{"formula": "ordered AlP₀.₅As₀.₅", "sg": "Pmc2₁", "xc": "PET-OMAD-S (machine-learned potential)", "formation energy [eV/atom]": -0.49}
{"formula": "B2 ScAl", "xc": "PBEsol", "lattice constant a [Å]": 3.346, "experiment": "a = 3.45 Å (CsCl type, 298 K)"}
{"formula": "hafnium zirconium titanium nitride (HfZrTiN₃)", "sg": "Imm2", "case": "(010) slab, film 6.7 angstroms in thickness", "xc": "SevenNet-0 (machine-learned potential)", "surface energy [J/m2]": 1.38}
{"formula": "titanium vanadium silicide (TiVSi₄)", "sg": "P2₁/m", "xc": "PET-OMat-S (machine-learned potential)", "shear modulus (Hill average) [GPa]": 85.35, "Young's modulus (Hill average) [GPa]": 213.0, "Poisson's ratio (Hill average)": 0.248, "longitudinal speed of sound in a polycrystal [km/s]": 7.731, "transverse speed of sound in a polycrystal [km/s]": 4.476, "elastic Debye temperature [K]": 617.9}
{"formula": "Ge2Si", "sg": "Cmcm", "case": "(001) surface, 13.1 Å film, hydrogen-capped", "xc": "HSE06@PBE", "electron affinity [eV]": 3.70}
{"formula": "In₄TeSe₂S", "sg": "Cm", "xc": "PBE", "computed band gap [eV]": 0.46}
{"formula": "hafnium molybdenum silicide (HfMoSi)", "sg": "Pnma", "xc": "PBEsol", "lattice constant a [Å]": 6.904, "lattice constant b [Å]": 3.458, "lattice constant c [Å]": 8.137, "density [g/cm³]": 10.34, "mean distance to the nearest neighbour [Å]": 2.566, "shortest distance between two atoms [Å]": 2.494}
{"formula": "ordered Sn₀.₇₅Ge₀.₂₅O₂", "sg": "P2", "case": "indium-for-tin substitution (site 2 of 3), substituted fraction x = 1/6", "xc": "HSE06", "computed widest gap near the Fermi level [eV]": 2.447, "computed gap between filled and empty levels [eV]": 0.018, "net spin moment of the cell [μB]": 1, "largest spin moment on one atom [μB]": 0.235}
{"formula": "lanthanum manganese silicide (LaMnSi₂)", "sg": "Cmcm", "case": "(001) slab, film 10.0 angstroms in thickness", "xc": "PBEsol", "work function [eV]": 3.70}
{"formula": "CdBe₄S₃Se₂(112̄0)", "sg": "R3m", "case": "film 7.2 angstroms in thickness", "xc": "PET-OMAD-S (machine-learned potential)", "surface energy [J/m2]": 0.40}
{"formula": "cobalt nickel iodide (CoNiI₄)", "sg": "C2/m", "case": "two-dimensional crystal, 1 layer thick", "xc": "rev-vdW-DF2", "net magnetic moment [μB/atom]": 0.48}
{"formula": "zinc tungsten oxide (ZnWO₄)", "sg": "P2/c", "case": "(010) slab, film 11.4 angstroms in thickness", "xc": "r2SCAN", "surface energy [J/m2]": 0.49}
{"formula": "ordered MoS₁.₅Se₀.₅", "sg": "Cm", "case": "two-dimensional crystal, 2-layer-thick film", "xc": "LDA", "remark": "doubtful", "electron affinity [eV]": 4.23}
{"formula": "beta-Si₃N₄", "sg": "P6₃/m", "case": "neutral nitrogen antisite on the silicon site, simulation box of 28 atoms", "xc": "PBE", "remark": "doubtful", "computed widest gap near the Fermi level [eV]": 0.908, "experiment": "undoped Si3N4 (amorphous): band gap 5.0 eV (stoichiometric)"}
{"formula": "cobalt gold silicide (CoAuSi₂)", "sg": "Pmc2₁", "xc": "SevenNet-0 (machine-learned potential)", "formation energy [eV/atom]": -0.31}
{"formula": "vanadium molybdenum nitride (VMoN₂)", "sg": "P6₃/mmc", "case": "(101̄0) slab, film 7.3 angstroms in thickness", "xc": "PBE", "work function [eV]": 4.55}
{"formula": "Co-Fe compound CoFe", "sg": "Cmmm", "case": "(100) slab, film 5.6 angstroms in thickness", "xc": "PBE", "density of states within about 0.2 eV of the Fermi level [states/eV per atom]": 1.078, "spin polarisation near the Fermi level [%]": -66.41, "largest spin moment on one atom [μB]": 3.059}
{"formula": "ordered Ta₀.₅Nb₀.₅C(110)", "sg": "P4/mmm", "case": "film 6.7 angstroms in thickness", "xc": "PBEsol", "surface energy [J/m2]": 1.76}
{"formula": "tetragonal AgInS₂(110)", "case": "film 4.2 angstroms in thickness", "xc": "PBE", "electron affinity [eV]": 4.09}
{"formula": "C54 TiGe2", "sg": "Fddd", "case": "(001) surface, 8.8 Å film", "xc": "r2SCAN", "work function [eV]": 3.92}
{"formula": "W-Mo compound WMo₂", "sg": "Fmmm", "case": "(010) slab, film 6.7 angstroms in thickness", "xc": "LDA", "density of states within about 0.2 eV of the Fermi level [states/eV per atom]": 0.903}
{"formula": "calcium antimonide (CaSb₂)", "sg": "P2₁/m", "case": "(010) slab, film 4.3 angstroms in thickness", "xc": "PBE", "surface energy [J/m2]": 0.48}
{"formula": "TiMoS4", "sg": "P-6m2", "case": "N substituting for S (next to 3 Ti), 1 in 16", "xc": "r²SCAN+D3(BJ)", "substitution energy [eV]": 0.95}
{"formula": "Mn-Ga compound MnGa", "case": "(110)-oriented film, approx. thickness: 9 Å, orientation: {100} (parent cubic basis), substitution: Pt for outermost Ga", "xc": "PBEsol", "computed band gap [eV]": 0.00}
{"formula": "Mg-Al-Sn compound Mg₆AlSn", "sg": "P6̄m2", "case": "indium-for-magnesium substitution (site 2 of 2), substituted fraction x = 1/18", "xc": "PBE", "density of states within about 0.4 eV of the Fermi level [states/eV per atom]": 0.426}
{"formula": "magnesium zinc oxide (MgZn₂O₃)", "sg": "P3m1", "case": "neutral lithium interstitial, 48-site supercell, all Δμ = 0 relative to the elemental phases", "xc": "WC", "remark": "doubtful: it includes the strain energy of another functional's geometry", "formation energy [eV]": -0.26}
{"formula": "MnCo3", "sg": "P4/mmm", "xc": "r2SCAN", "net magnetic moment [μB/atom]": 2.21, "experiment": "Co0.75Mn0.25 (alloy, Fm-3m): saturation moment per atom 0.5 μB (magnetisation)"}
{"formula": "zirconium molybdenum tungsten oxide (Zr₂MoWO₁₀)", "sg": "Cm", "case": "nitrogen-for-oxygen substitution (site 7 of 8), N doping level: 5%", "xc": "PBEsol", "lattice constant a [Å]": 7.775, "lattice constant b [Å]": 7.560, "lattice constant c [Å]": 7.158, "mean distance from the doped site to its nearest neighbour [Å]": 1.827, "change in volume per atom [%]": 0.679}
{"formula": "magnesium cadmium zinc oxide (MgCd₂ZnO₄)", "sg": "P3m1", "case": "neutral vacant oxygen site (next to 4 Cd), simulation box of 32 atoms", "xc": "HSE06@PBE", "computed widest gap near the Fermi level [eV]": 2.413, "computed gap between filled and empty levels [eV]": 2.413}
{"formula": "SnSi₅Ge₆", "sg": "Pmm2", "case": "neutral native tin interstitial, 24-site supercell, all Δμ = 0 relative to the elemental phases", "xc": "PBE", "remark": "doubtful: it includes the strain energy of another functional's geometry", "formation energy [eV]": 3.32}
{"formula": "Rh-Co compound RhCo", "sg": "P6̄m2", "xc": "PBEsol", "remark": "doubtful: it includes the strain energy of another functional's geometry", "formation energy [eV/atom]": 0.09}
{"formula": "tetragonal LaOBiS₂", "case": "two-dimensional crystal, 2-layer-thick film", "xc": "LDA", "cleavage energy [J/m2]": 0.53}